DFT results

With LDA, we obtain for WMo2TiSe8 (P3m1) (+1.2% uniaxial strain along [11-20]) a theoretical band gap E_g of 0.00 eV.
Experiment gives SnO2 (P42/mnm) a volume of 11.91 Å³/atom (diffraction). With PET-OMat-S (machine-learned potential), we obtain for rutile SnO2 (P4_2/mnm) a mean atomic volume of 12.6 Å³/atom.
Calculations on PdCuIn2 (P-6m2) with BEEF-vdW yield a density of states N(E) averaged over approximately E_F ± 0.2 eV of 0.442 states/eV per atom.
With mTASK, we obtain for NaLa2TaO6 (P2_1/c) (biaxially strained by +2.4% in the (100) plane) a theoretical band gap E_g of 5.42 eV.
Calculations on L12 NbAl3 with r²SCAN yield a density of states N(E) averaged over approximately E_F ± 0.2 eV of 0.501 states/eV per atom, an average Fermi velocity of 5.574 10⁵ m/s, a modulus of rigidity (Hill average) of 77.75 GPa, a Young's modulus E in the Hill approximation of 195.5 GPa, a second-order elastic constant C11 of 199.5 GPa and a second-order elastic constant C12 of 101.4 GPa.
Calculations on In5Ga3Te4Se4 (P3m1) with r2SCANh (remark: doubtful: the cell may not be fully relaxed) yield a theoretical band gap E_g of 0.79 eV.
Calculations on SOCl2 (P2_1/c) (at 2 GPa) with HSE06+D3 yield a theoretical band gap E_g of 4.99 eV.
With vdW-DF-C09, we obtain for Y4CuZn (P4/mmm) a density of states N(E) averaged over approximately E_F ± 0.2 eV of 1.345 states/eV per atom.
With r²SCAN, we obtain for a sheet of ZrSnSSe3 (in-plane uniaxial ε = -1%, ⊥ shortest lattice translation) an E(ε) − E(0) of 0.408 meV/atom and a uniaxial membrane stress (negative in compression) of -0.341 N/m.
Experimentally, unstrained CdTe (F-43m) has a volume of 34.01 Å³/atom (diffraction). Calculations on rock-salt CdTe (Fm-3m) (uniaxially strained by +0.8% along [001]) with GGA-PBEsol yield a mean atomic volume of 26.9 Å³/atom.
Calculations on DyCu2Si2 (I4/mmm) with r²SCAN (remark: doubtful: the cells may be in different spin or electronic states, so their differences needn't come from the stated change) yield a density of states N(E) averaged over approximately E_F ± 0.2 eV of 0.517 states/eV per atom and a spin polarization near the Fermi level of -52.92 %.
With r²SCAN, we obtain for IrAg7 (Fm-3m) (at the lattice parameters of IrPd7) a Voigt-Reuss-Hill Poisson ratio ν_VRH of 0.391, a speed of sound (longitudinal, polycrystalline) of 4.906 km/s, a transverse acoustic velocity v_T in polycrystalline form of 2.079 km/s and an elastic Debye temperature θ_D of 284.7 K.
Calculations on SrPbH2O2ClBr (P3m1) (uniaxially strained by +0.8% along [11-20]) with HSE yield a CBM effective mass of 0.51 mₑ.
With r²SCAN, we obtain for Pd3Al2Sn3 (R-3m) a mean atomic volume of 18.6 Å³/atom.
Calculations on Y3PdIn5 (P-62m) ([1-100] axis strained by +1.5%, remaining dimensions unchanged) with r2SCAN+SOC yield a density of states N(E) averaged over approximately E_F ± 0.2 eV of 0.300 states/eV per atom, an E(ε) − E(0) of 2.126 meV/atom and a uniaxial tensile stress (negative in compression) of 1.842 GPa.
Calculations on Mo3Co3Cu (R3m) (at 8 GPa) with r²SCAN yield a density of states N(E) averaged over approximately E_F ± 0.2 eV of 0.715 states/eV per atom, a spin polarization near the Fermi level of -15.19 % and a largest atomic spin magnetic moment of 1.593 Bohr magnetons.
Calculations on V2Ni7 (C2/m) with r²SCAN yield a ⟨d⟩ from the V site to its 16 NNs of 2.721 angstrom.
Calculations on Ca4Mn3Zn (Pmm2) (at 1.5 GPa) with r²SCAN yield a largest Zn–ligand distance in the first coordination shell of 2.662 angstrom and a ΔV/V_0 of -4.938 %.
With r²SCAN, we obtain for Y4PtAl3 (Pmm2) an a-axis lattice constant of 3.889 angstrom, a b lattice parameter of 4.399 angstrom, a lattice constant c of 11.29 angstrom, a ρ_calc of 5.428 g/cc and a ⟨d_NN⟩ of 2.871 angstrom.
With GGA-PBEsol, we obtain for V4Co5Sb5 (I-4) ((100) in-plane biaxial strain of +2%, no out-of-plane cell relaxation) (remark: doubtful) a CBM effective mass of 1.10 mₑ.
In experiments on unstrained ZrTe2 (P-3m1), the density is 6.38 g/cm³. With r2SCAN+D3(BJ), we obtain for ZrTe2 (P6_3mc) (uniaxially strained by +1.2% along [11-20]) a lattice constant c of 13.69 angstrom, a ρ_calc of 6.048 g/cc, a ⟨d_NN⟩ of 2.900 angstrom and a mean ε_trans of -0.265 %.
Calculations on Ca3In2O6 (I4/mmm) with HSE yield a ρ_calc of 4.624 g/cc, a ⟨d_NN⟩ of 2.121 angstrom, an a-axis lattice constant of 4.058 angstrom, a lattice constant c of 19.45 angstrom and an average first-shell bond length around the Ca site of 2.457 angstrom.
With r²SCAN, we obtain for Zr4NiIn (P4/mcc) (at 6 GPa) a theoretical band gap E_g of 0.00 eV.
With r²SCAN, we obtain for Ag2Cd2InGa (Pm) (biaxially strained by +1.2% in the (001) plane) a density of states N(E) averaged over approximately E_F ± 0.2 eV of 0.305 states/eV per atom, an E(ε) − E(0) of 1.529 meV/atom and an average in-plane stress (tensile positive) of 0.987 GPa.